First-principles data

MoCrSb4 (space group P2/m) by LDA => total magnetic moment per atom 0.00 μB/atom
cubic LiV₂O₄ (space group Fd-3m, no. 227) by PBEsol => total magnetic moment per atom 0.37 μB/atom
orthorhombic FeSi₂ (space group Fmmm, no. 69) by PBEsol => total magnetic moment per atom 0.00 μB/atom
tetragonal MnGaGe (space group P4/nmm, no. 129), -0.5% biaxial strain in the (100) plane by PBE => total magnetic moment per atom 0.60 μB/atom; vs experiment: unstrained MnGaGe (Cu2Sb type, P4/nmm): saturation moment per atom = 0.553 μB
rhombohedral VAlO₃ (space group R-3, no. 148) by optB86b-vdW => total magnetic moment per atom 0.40 μB/atom
Mn₃PdN antiperovskite by PBEsol (remark: not the ground state) => total magnetic moment per atom 1.75 μB/atom
orthorhombic Cu₂CoSiO₄ (space group Pmn2₁, no. 31) by r2SCAN => total magnetic moment per atom 0.38 μB/atom
Ni by revPBE => total magnetic moment per atom 0.63 μB/atom; vs experiment: saturation moment per atom = 0.6 μB (bulk)
cubic Sr₂NiWO₆ (space group Fm-3m, no. 225) by MS2 => total magnetic moment per atom 0.20 μB/atom
double perovskite Ba₂ZnReO₆ by MS2 => total magnetic moment per atom 0.10 μB/atom; vs experiment: saturation moment per atom = 0.024 μB (powder, 2 K, SQUID magnetometry)
orthorhombic NaV₂O₅ (space group Cmcm, no. 63) by PBE => total magnetic moment per atom 0.12 μB/atom
orthorhombic Ca₂YMn₃O₇ (space group Pmmm, no. 47) by PBE+U => total magnetic moment per atom 1.00 μB/atom
tetragonal WCrCN (space group I-4m2, no. 119), at 2 GPa by PBE => total magnetic moment per atom 0.52 μB/atom
hexagonal CrC (space group P-6m2, no. 187), on the lattice of WC by r2SCAN => total magnetic moment per atom 0.79 μB/atom
tetragonal MgCoPCl (space group I-4m2, no. 119) by WC (remark: not the ground state) => total magnetic moment per atom 0.51 μB/atom
monoclinic FeMnO₂ (space group C2/m, no. 12) by PBEsol => total magnetic moment per atom 0.00 μB/atom
Fe2Ni5 (space group C2/m), +3% biaxial strain in the (001) plane by PBE => total magnetic moment per atom 1.23 μB/atom
rhombohedral Ni₃SO₆ (space group R3, no. 146), +1.5% biaxial strain in the (0001) plane by LDA+U (remark: not the ground state) => total magnetic moment per atom 0.60 μB/atom
tetragonal Cu₄GeSiO₈ (space group I-4, no. 82) by PBE => total magnetic moment per atom 0.28 μB/atom
cubic CsMnF₃ (space group Pm-3m, no. 221) by PBEsol (remark: not the ground state) => total magnetic moment per atom 1.00 μB/atom
tetragonal RuCoP₃ (space group P-4c2, no. 116) by PBE => total magnetic moment per atom 0.00 μB/atom
hexagonal PdNi₅ (space group P-6m2, no. 187) by r2SCAN => total magnetic moment per atom 0.64 μB/atom
trigonal Cr₃NiPb₄ (space group P-3m1, no. 164) by LAK => total magnetic moment per atom 1.37 μB/atom
trigonal Fe₃Ir₆GeSi₂ (space group P-3m1, no. 164) by AM05 => total magnetic moment per atom 0.85 μB/atom